{"formula": "HfTiO₄ (hafnium titanate)", "sg": "I4₁md", "case": "uniaxially strained by +2.4% along [001]", "xc": "DFT-PBEsol", "volume [Å³ per atom]": 11.5}
{"formula": "BeCu₂GeSe₄", "sg": "I4̄2m", "xc": "DFT (r2SCAN)", "volume [Å³ per atom]": 20.3}
{"formula": "Mg₂Zn₃Se₃TeS", "sg": "Cm", "xc": "DFT-PBEsol", "volume [Å³ per atom]": 24.2}
{"formula": "Cu₂GaAlO₄", "sg": "I4̄", "xc": "DFT-PBEsol", "volume [Å³ per atom]": 11.2}
{"formula": "CoNiGe₄", "sg": "R3̄m", "case": "under 7.5 GPa", "xc": "MACE-MPA-0 (machine-learned potential)", "volume [Å³ per atom]": 14.7}
{"formula": "Sn₂PtS₄Se₂", "sg": "C2/m", "case": "(100) plane strained biaxially by +1%", "xc": "rev-vdW-DF2", "volume [Å³ per atom]": 23.1}
{"formula": "Nb2CrMn", "sg": "Fm-3m", "xc": "vdW-DF-C09", "volume [Å³ per atom]": 14.2}
{"formula": "Zr₂V₃Ir", "sg": "R3̄m", "xc": "MS-PBEl", "volume [Å³ per atom]": 16.5}
{"formula": "Zr₄CO₃", "sg": "P2/m", "xc": "WC", "volume [Å³ per atom]": 12.2}
{"formula": "zincblende zinc oxide", "case": "uniaxially strained by -2.4% along [110]", "xc": "mBEEF", "volume [Å³ per atom]": 12.1, "measured": "unstrained ZnO (P63mc): volume = 11.90 Å³/atom (293 K, diffraction)"}
{"formula": "Au₂Al", "sg": "Fm3̄m", "xc": "DFT (r2SCAN)", "volume [Å³ per atom]": 18.4}
{"formula": "Ta₂Sb₃As", "sg": "P1", "xc": "DFT-PBEsol", "volume [Å³ per atom]": 20.9}